PbSi<sub>5</sub>C<sub>5</sub>Sn in P3m1 | PBE (remark: doubtful: it includes the strain energy of another functional's geometry) | E<sub>form</sub> 0.26 eV atom⁻¹
AgNa<sub>3</sub>H<sub>4</sub>O<sub>4</sub> in Cm, -1.5% strain applied along the [010] axis | PBEsol | volume 10.3 A^3/atom
MoCaS<sub>2</sub>Cl in I-4m2 | PET-OMat-S (machine-learned potential) | volume 24.6 A^3/atom
β-Zr<sub>2</sub>N<sub>2</sub>S, -1.5% strain applied along the [1-100] axis | LDA | volume 13.9 A^3/atom [experiment: unstrained Zr2N2S (P63/mmc): volume = 14.47 Å³/atom (diffraction)]
LiLaTa2O7 in I-4m2 | PBEsol+U | calculated energy gap 2.22 eV
titanium aluminum nitride (Ti<sub>3</sub>AlN<sub>4</sub>) in Pm-3m, lattice parameters set to Sc<sub>3</sub>AlN<sub>4</sub> values | PBEsol | mean nearest-neighbour (NN) spacing 2.197 Å | average distance from the Ti site to its 6 nearest neighbors 2.197 Å
cesium sodium scandium chloride (Cs<sub>2</sub>NaScCl<sub>6</sub>) in P4/mmm, under 8 GPa pressure | PBEsol (remark: doubtful) | m<sub>h</sub>* (harmonic average over directions) 1.703 m_e
copper zinc tin sulfide (Cu<sub>2</sub>ZnSnS<sub>4</sub>) in I-4, +1% strain applied along the [001] axis | PET-OMat-S (machine-learned potential) | volume 20.4 A^3/atom [experiment: unstrained Cu2ZnSnS4 (I-4): volume = 20.02 Å³/atom (293 K, diffraction)]
BiBr3, sheet | PW91 | calculated energy gap 3.04 eV
W<sub>4</sub>S<sub>7</sub>Te in P3m1, -1.5% strain applied along the [11-20] axis | PBE+D3(BJ) | mean ε<sub>trans</sub> 0.238 %
K<sub>3</sub>Br<sub>2</sub>I in P-6m2, lattice parameters set to Tl<sub>3</sub>Br<sub>2</sub>I values | PBEsol (remark: without LO-TO splitting) | maximum zone-center phonon frequency (no LO-TO splitting) 157 cm^-1
hexagonal FeSe in P6<sub>3</sub>/mmc | HSE06 | net magnetization 0.00 μ_B/atom